First-principles data

## BaCaGa₄ (Pmmm, No. 47)
DFT (PBE) results
remark: without LO-TO splitting
maximum zone-center phonon frequency (no LO-TO splitting): 222 cm^-1

## Cs₆AuCuO₂ (P-6m2, No. 187), biaxially strained by +1% in the (0001) plane, cell otherwise fixed
DFT (PBEsol) results
strain energy Es: 0.358 meV per atom

## CuIn₃ (P6₃/mmc, No. 194)
MACE-MPA-0 (machine-learned potential) results
volume: 23.3 Å^3/atom

## Ga₂Al₄PAs₅ (P3m1, No. 156), +1.2% shear deformation between [0001] and [1-100]
HSE06@PBE results
computed min. direct gap: 1.799 eV

## B2 PdMg
DFT (r2SCAN) results
remark: doubtful
average vF: 6.835 10⁵ m/s

## RuCo (Cmmm, No. 65)
DFT (LDA) results
remark: doubtful
formation enthalpy: 0.45 eV atom⁻¹

## Cd₅Zn₃Te₈ (Cm, No. 8)
Stillinger-Weber (force field) results
VRH shear modulus G: 20.33 GPa
Hill Young's modulus EH: 53.23 GPa
Voigt-Reuss-Hill Poisson ratio ν_VRH: 0.309
polycrystalline longitudinal elastic wave velocity vl: 3.560 km/s
speed of sound (shear waves, polycrystal): 1.870 km/s
elastic Debye temperature θD: 196.6 K

## cristobalite-like boron phosphate
MS2 results
remark: doubtful
direction-averaged hole mass mh (harmonic mean): 3.762 mₑ

## ZrTiNb₄N₆ (C2, No. 5), P = 6 GPa
WC results
density of states within about 0.4 eV of the Fermi energy: 0.374 states/eV per atom

## NiCu (P-3m1)
DFT (LDA) results
computed band gap Eg: 0.00 eV

## LiCdIn2 (F-43m)
DFT (LDA) results
remark: doubtful
density of states within about 0.2 eV of the Fermi energy: 0.462 states/eV per atom
average vF: 10.01 10⁵ m/s

## Ti₂V₂Si₃Hf (Pmmm, No. 47)
DFT (PBE) results
density of states within about 0.2 eV of the Fermi energy: 0.781 states/eV per atom

## sodium hydride (Fm-3m, No. 225), +2.4% uniaxial strain parallel to [001]
DFT (PBEsol) results
remark: without LO-TO splitting
maximum zone-center phonon frequency (no LO-TO splitting): 547 cm^-1
expt.: unstrained NaH (Fm-3m): highest zone-centre phonon 500.3 cm⁻¹ (powder, zone-centre TO phonon)

## TaNbO₅ (Pm, No. 6), uniaxially strained by +2% along [001], zero transverse strain
DFT (PBE) results
remark: doubtful
me*: 0.70 mₑ

## FeCo₂Ni₄Cu (Pmm2, No. 25)
MACE-MPA-0 (machine-learned potential) results
VRH shear modulus G: 93.64 GPa
Hill Young's modulus EH: 241.6 GPa
Voigt-Reuss-Hill Poisson ratio ν_VRH: 0.290
polycrystalline longitudinal elastic wave velocity vl: 6.022 km/s
speed of sound (shear waves, polycrystal): 3.275 km/s
elastic Debye temperature θD: 485.8 K

## wurtzite gallium nitride (P6₃mc, No. 186)
DFT (r2SCAN) results
static k value: 9.9
expt.: static permittivity 9 (hexagonal, 298 K)

## Ag₆Ti₂MnF₁₈ (P-3m1, No. 164)
PBE+U results
a-axis lattice constant: 9.966 angstrom
c-axis length: 5.007 angstrom

## L12 ScIn₃
PBEsol+SOC results
density of states within about 0.2 eV of the Fermi energy: 0.493 states/eV per atom

## Ge₂Ga₂Te₅ (P-3m1, No. 164)
RPBE results
remark: doubtful: it includes the strain energy of another functional's geometry
formation enthalpy: -0.08 eV atom⁻¹

## TiSiC₂ (P6₃mc, No. 186), +1.6% (11-20) biaxial strain
DFT (PBE) results
remark: without LO-TO splitting
maximum zone-center phonon frequency (no LO-TO splitting): 752 cm^-1

## Sn₃Ge₃Si₂ (P3m1, No. 156), +0.5% (11-20) biaxial strain
DFT (PBEsol) results
a-axis lattice constant: 4.201 angstrom
c-axis length: 13.87 angstrom
density: 4.955 g/cm³
average nearest-neighbor distance: 2.535 angstrom
shortest Si nearest-neighbour distance: 2.380 angstrom
distance from Si to its farthest first-shell neighbor: 2.587 angstrom

## CaMgTi2O6 (I-42m)
MS2 results
direction-averaged hole mass mh (harmonic mean): 0.916 mₑ

## boron nitride, 2D sheet, +2.4% in-plane biaxial strain
DFT (PBEsol) results
computed min. direct gap: 4.466 eV

## Sn₅Se₂Te₃ (R-3m, No. 166), +2.4% uniaxial strain parallel to [0001]
DFT (PBEsol) results
strain energy Es: 1.975 meV per atom
uniaxial stress (+ tensile, − compressive): 0.908 GPa